Calculated properties

| Formula | Space group | Case | expt. | Theory | Remark | Result |
|---|---|---|---|---|---|---|
| MgFeTi2O6 | P1 | - | - | PBE+U | - | mean atomic volume 10.7 Å³ per atom |
| Pt₂Si | P6̄2m, no. 189 | -1.2% equibiaxial strain in (0001) | unstrained Pt2Si (I4/mmm): volume = 15.49 Å³/atom (diffraction) | MACE-MPA-0 (machine-learned potential) | - | mean atomic volume 14.7 Å³ per atom |
| tetragonal C₂La | I4/mmm, no. 139 | uniaxial ε_[001] = +1.6%, ε⊥ = 0 | - | DFT-r2SCAN | - | DOS near EF (about ±0.2 eV) 0.339 states/eV per atom; avg. Fermi velocity vF 7.355 10⁵ m/s; total energy per atom referenced to zero strain 4.464 meV/atom; uniaxial normal stress (compression negative) 5.056 GPa |
| As₄CdHgMg₄ | Pm, no. 6 | - | - | vdW-DF-cx | - | ΔHf -0.44 eV/atom |
| Hf₂O₈SiSn | I4̄m2, no. 119 | biaxially strained by +2% in the (100) plane, cell otherwise fixed | - | SevenNet-l3i5 (machine-learned potential) | - | total energy per atom referenced to zero strain 14.21 meV/atom; avg. in-plane stress (+ = tension) 8.421 GPa |
| HfSi₂Ti | P2₁/m, no. 11 | - | - | PBE+SOC | - | DOS near EF (about ±0.2 eV) 0.268 states/eV per atom |
| InN₂Sc | C2/m, no. 12 | - | - | SevenNet-l3i5+D3(BJ) (machine-learned potential) | - | ΔHf -0.96 eV/atom |
| BiLi₃ | P6₃/mmc, no. 194 | - | - | PET-OMat-S (machine-learned potential) | - | mean atomic volume 21.2 Å³ per atom |
| Se₂Si | P3̄m1, no. 164 | - | Se2Si (phase not stated): formation enthalpy = -177.6 kJ/mol, or -0.6136 eV/atom (single crystal, 298.15 K, fluorine combustion calorimetry) | PBEsol+D3 | - | ΔHf -0.38 eV/atom |
| GeSi5N8 | Pm | +1% uniaxial strain along [010] | - | PET-OMAD-S (machine-learned potential) | - | mean atomic volume 10.8 Å³ per atom |
| O₆Pb₂TiZr | Fm3̄m, no. 225 | - | - | MACE-MPA-0 (machine-learned potential) | - | ΔHf -2.49 eV/atom |
| Al₂CuIrNi₂ | P4̄m2, no. 115 | lattice parameters set to IrPt₂CuAl₂ values | - | DFT-PBEsol | - | mean NN distance 2.538 Å; average of the 10 shortest interatomic distances from the Ni site 2.774 Å |
| Se₂Zr | P3̄m1, no. 164 | +2% uniaxial deformation along [11̄00] | - | DFT (LDA) | - | mean atomic volume 23.9 Å³ per atom |
| brookite O₂Ti | - | +0.5% equibiaxial strain in (001) | unstrained O2Ti (brookite, Pbca): band gap = 3.12 eV | DFT-PBEsol | - | theoretical minimum direct energy gap 2.336 eV |
| Ge₃Ti₂V₃ | P6₃/mcm, no. 193 | - | - | PET-OMat-S (machine-learned potential) | - | Voigt–Reuss–Hill shear modulus 67.99 GPa; Young's modulus (Voigt–Reuss–Hill average) 175.2 GPa; C11 270.5 GPa; C12 118.2 GPa; C13 53.80 GPa; C33 260.0 GPa |
| AgGaO₆V₂ | P4/mmm, no. 123 | - | - | PBE+U | - | DOS near EF (about ±0.2 eV) 0.285 states/eV per atom |
| Zn3PAs | Pmm2 | - | - | DFT-PBEsol | - | theoretical band-gap energy 0.00 eV |
| NbO₄Y | P4̄m2, no. 115 | pressure: 6 GPa | NbO4Y (monoclinic fergusonite, C2/c) at ambient pressure: band gap = 4.55 eV (powder, UV-vis diffuse reflectance) | DFT (LDA) | - | theoretical minimum direct energy gap 2.188 eV |
| Na₂NbO₆Ta | R3, no. 146 | strained +1.5% in shear between [11̄00] and [0001] | - | DFT-PBEsol | doubtful: the k-points may have missed a band edge, or a crossing of bands | electron effective mass 2.76 m₀ |
| Cd2SSe | P-4m2 | -1.5% biaxial strain in the (001) plane | - | vdW-DF-cx | without LO-TO splitting | highest optical phonon frequency at Γ 257 cm⁻¹ |
| AgBa₂Sb | Fm3̄m, no. 225 | +0.5% equibiaxial strain in (110) | - | DFT-PBE | without LO-TO splitting | highest optical phonon frequency at Γ 88 cm⁻¹ |
| C₄Ta₃W | Pmmm, no. 47 | - | - | vdW-DF-cx | - | DOS near EF (about ±0.2 eV) 0.358 states/eV per atom |
| PdPtSi₂ | Pmn2₁, no. 31 | - | - | TPSS | - | DOS near EF (about ±0.2 eV) 0.271 states/eV per atom |
| fluorite-type CoSi₂ | - | - | - | WC | - | DOS near EF (about ±0.2 eV) 0.342 states/eV per atom; avg. Fermi velocity vF 7.506 10⁵ m/s |